r2SCAN+U fit to orders, Monte Carlo run on perovskite RbMnF3 (Pm-3m) finished: T_N from exchange constants fitted to spin-configuration energies = 75 K; vs lab value: Néel temperature = 83 K (perovskite)
r2SCAN+U fit to orders, Monte Carlo run on tetragonal cesium nickel palladium fluoride (Cs₂NiPdF₆) (P4/mmm), transition: Néel finished: T_N from exchange constants fitted to spin-configuration energies = 483 K
r2SCAN fit to orders, Monte Carlo run on trigonal Fe₄Cs₄O₇F₂ (P321), transition: Néel finished: T_N from exchange constants fitted to spin-configuration energies = 832 K
r2SCAN+U fit to orders, Monte Carlo run on KFeO2 (P3121), transition: Néel finished: T_N from exchange constants fitted to spin-configuration energies = 846 K; vs lab value: KFeO2 (Pbca): Néel temperature = 1000 K (roughly, by neutron diffraction, on a powder)
r2SCAN+U fit to orders, Monte Carlo run on tetragonal lithium manganese oxide (LiMnO₂) (I4₁/a), transition: Néel finished: T_N from exchange constants fitted to spin-configuration energies = 85 K; vs lab value: LiMnO2 (Pmmn): Néel temperature = 261.5 K (by neutron diffraction, on a powder)
r2SCAN+U fit to orders, Monte Carlo run on Tl2MnCl5 (P4/mmm) finished: T_N from exchange constants fitted to spin-configuration energies = 71 K
r2SCAN+U fit to orders, Monte Carlo run on orthorhombic barium nickel fluoride (BaNiF₄) (Cmc2₁) finished: T_N from exchange constants fitted to spin-configuration energies = 48 K; vs lab value: Néel temperature = 70 K (BaMnF4 type, antiferromagnetic order below this temperature, magnetic susceptibility)
r2SCAN+U fit to orders, Monte Carlo run on tetragonal potassium nickel iron fluoride (KNiFeF₆) (P4₂/mmc) finished: T_N from exchange constants fitted to spin-configuration energies = 287 K
r2SCAN+U fit to orders, Monte Carlo run on cubic lead nickel fluoride (PbNi₂F₆) (Fm3̄m) finished: T_N from exchange constants fitted to spin-configuration energies = 219 K
r2SCAN+U fit to orders, Monte Carlo run on rhombohedral manganese technetium oxide (MnTcO₃) (R3c), transition: Néel finished: T_N from exchange constants fitted to spin-configuration energies = 442 K
r2SCAN+U fit to orders, Monte Carlo run on Li3MnFe2F12 (I41md), transition: Néel finished: T_N from exchange constants fitted to spin-configuration energies = 92 K
r2SCAN fit to orders, Monte Carlo run on MnCN2 (R-3m), transition: Néel finished: T_N from exchange constants fitted to spin-configuration energies = 94 K
r2SCAN+U+rVV10 fit to orders, Monte Carlo run on orthorhombic Fe₂OCl₄ (Cmc2₁), transition: Néel finished: T_N from exchange constants fitted to spin-configuration energies = 34 K
r2SCAN+rVV10 fit to orders, Monte Carlo run on Rb2CuFeCl6 (Fm-3m), transition: Néel finished: T_N from exchange constants fitted to spin-configuration energies = 63 K
r2SCAN+U fit to orders, Monte Carlo run on cubic perovskite MnTlCl₃ (Pm3̄m) finished: T_N from exchange constants fitted to spin-configuration energies = 105 K; vs lab value: MnTlCl3 (phase not stated): Néel temperature = 118 K (weakly ferromagnetic at 108 K)
r2SCAN+U+rVV10 fit to orders, Monte Carlo run on orthorhombic CoIBr (I2₁2₁2₁), transition: Néel finished: T_N from exchange constants fitted to spin-configuration energies = 72 K